{"compound": "(110)-oriented sphalerite zinc telluride surface", "system": "4.3 Å thick", "method": "PBEsol", "ionization potential [eV]": 5.4, "observed": "ionisation energy 5.76 eV ((110) face)"}
{"compound": "(010)-oriented InGa₂AlP₄ surface", "space_group": "No. 8", "system": "7.8 Å thick", "method": "PBEsol", "ionization potential [eV]": 5.5}
{"compound": "(112̄0)-oriented Ga₂AlP₂As surface", "space_group": "No. 156", "system": "5.9 Å thick", "method": "HSE06@PBE", "ionization potential [eV]": 5.8}
{"compound": "platinum ditelluride (PtTe₂)", "system": "two-dimensional structure", "method": "PBE", "ionization potential [eV]": 4.8}
{"compound": "(010)-oriented Sn₂SiGe₃ surface", "space_group": "No. 8", "system": "H-terminated 6.3 Å slab", "method": "PBE+D3(BJ)", "ionization potential [eV]": 4.8}
{"compound": "MgZn4S5", "space_group": "I-4", "system": "(100) surface, 12.8 Å film", "method": "PBE", "ionization potential [eV]": 6.0}
{"compound": "rock-salt LaSb", "space_group": "Fm-3m", "system": "(110) surface, 4.6 Å film", "method": "PBE", "ionization potential [eV]": 3.9}
{"compound": "Bi₂OS₂", "system": "two-dimensional structure", "method": "PBEsol", "ionization potential [eV]": 5.1}
{"compound": "potassium tetrafluorogallate (KGaF₄)", "space_group": "No. 119", "system": "(100) surface, 7.4 Å thick", "method": "LAK", "ionization potential [eV]": 9.1}
{"compound": "(010)-oriented Cd₄SSe₃ surface", "space_group": "No. 8", "system": "10.8 Å thick", "method": "PBE", "ionization potential [eV]": 5.8}
{"compound": "(112̄0)-oriented InGaSb₂ surface", "space_group": "No. 156", "system": "4.5 Å thick", "method": "HSE03", "ionization potential [eV]": 5.4}
{"compound": "Al2CS", "space_group": "R3m", "system": "(11-20) surface, 3.4 Å film", "method": "LDA", "ionization potential [eV]": 4.8}